DFT results

Hf3ZrCN3 [P3m1] by TPSS => density of states within about 0.2 eV of the Fermi energy 0.250 states/eV per atom
hcp gold [No. 194], uniaxial strain ∥ [11-20]: +1%, transverse dimensions constant by HSE06 hybrid DFT => density of states within about 0.2 eV of the Fermi energy 0.263 states/eV per atom, avg. Fermi velocity v_F 14.24 10⁵ m/s
ZnWN2 [P63/mmc], -0.75% biaxial strain in the (10-10) plane by MN12-SX => calculated bandgap 1.0 eV
BiSBr [P21/m], -1.6% biaxial strain in the (100) plane by rVV10 => average volume per atom 30 Å³ per atom [lab value: unstrained BiSBr (Pnma): volume 26.00 Å³/atom (diffraction)]
Ca3N2 [P63/mmc] by PBEsol+D3(BJ) => enthalpy of formation -0.9 eV atom⁻¹ [lab value: Ca3N2 (Ia-3): formation enthalpy -431 kJ/mol (298 K, Barin thermochemical tables)]
cubic manganese hexafluorozirconate, +1% equibiaxial strain in (001) by GGA-PBEsol => average volume per atom 18 Å³ per atom
cubic Hf-Zn compound HfZn [No. 221] by r2SCAN meta-GGA => density 11.49 g cm⁻³, ⟨d_NN⟩ 2.840 Å, mean Hf–neighbor distance (12 nearest neighbors) 2.986 Å
trigonal Fe-Co-Ni compound FeCo4Ni [No. 156] by PBEsol+SOC => density of states within about 0.2 eV of the Fermi energy 1.081 states/eV per atom, highest spin magnetic moment among all atomic sites 2.383 μ_B, largest orbital moment magnitude on any atom 0.086 μ_B